Computed values

r2SCAN meta-GGA run on MgNb2H6 (space group R-3m) finished: volume = 8 Å³ per atom
r2SCAN meta-GGA run on Lu3Pt4Al7 (space group Immm) finished: volume = 18 Å³ per atom
r2SCAN meta-GGA run on K2LiScSb2 (space group P-4m2, no. 115) finished: volume = 32 Å³ per atom
r2SCAN meta-GGA run on SiHS (space group P64, no. 172), NM calculation finished: volume = 25 Å³ per atom
r2SCAN meta-GGA run on TiAuIn (space group P-62m) finished: volume = 19 Å³ per atom
DFT (PBE) run on LiCo2 (space group Fd-3m) finished: volume = 13 Å³ per atom
r2SCAN meta-GGA run on Na6MgO4 (space group P63mc, no. 186) finished: volume = 13 Å³ per atom
r2SCAN+rVV10 run on Cs2Ag2GeS4 (space group Fddd, no. 70) finished: volume = 28 Å³ per atom
r2SCAN+rVV10 run on CaCdBi2 (space group I4/mmm) finished: volume = 29 Å³ per atom
r2SCAN meta-GGA run on CsSm2CuSe4 (space group Cmcm, no. 63) finished: volume = 28 Å³ per atom [expt.: volume = 27.88 Å³/atom (diffraction)]
DFT (PBE) run on SmFe2SiC (space group Cmcm, no. 63) finished: volume = 14 Å³ per atom
r2SCAN+rVV10 run on AsSCl (space group Pnma, no. 62) finished: volume = 22 Å³ per atom
r2SCAN meta-GGA run on CoReO4Br (space group R3m, no. 160) finished: volume = 21 Å³ per atom
r2SCAN+D4 run on AsO2Cl3 (space group P-1, no. 2) finished: volume = 22 Å³ per atom
DFT (PBE) run on Tb3Ni3Ga2 (space group Cmcm) finished: volume = 19 Å³ per atom
r2SCAN meta-GGA run on Mn4Pd5Sn4 (space group P-4m2, no. 115) finished: volume = 18 Å³ per atom
r2SCAN meta-GGA run on CaU4O13 (space group P-1, no. 2), NM calculation finished: volume = 15 Å³ per atom
r2SCAN+D4 run on Hg2OBr (space group C2/c, no. 15) finished: volume = 22 Å³ per atom
r2SCAN meta-GGA run on Zr6Fe6Co16Al (space group Fm-3m, no. 225) finished: volume = 13 Å³ per atom
DFT (PBE) run on Heusler Co2FeIn (space group Fm-3m, no. 225) finished: volume = 13 Å³ per atom [expt.: volume = 11.67 Å³/atom (diffraction)]
r2SCAN+rVV10 run on BaGa2Se4 (space group I-4, no. 82) finished: volume = 29 Å³ per atom
r2SCAN+U run on BaLaCuFeO5 (space group Pmm2, no. 25) finished: volume = 13 Å³ per atom
DFT (PBE) run on Ti2CO (space group P4/mmm, no. 123), NM calculation finished: volume = 10 Å³ per atom
r2SCAN+U run on KVF3 (space group P63/mmc, no. 194) finished: volume = 15 Å³ per atom [expt.: KVF3 (Pm-3m): volume = 14.10 Å³/atom (diffraction)]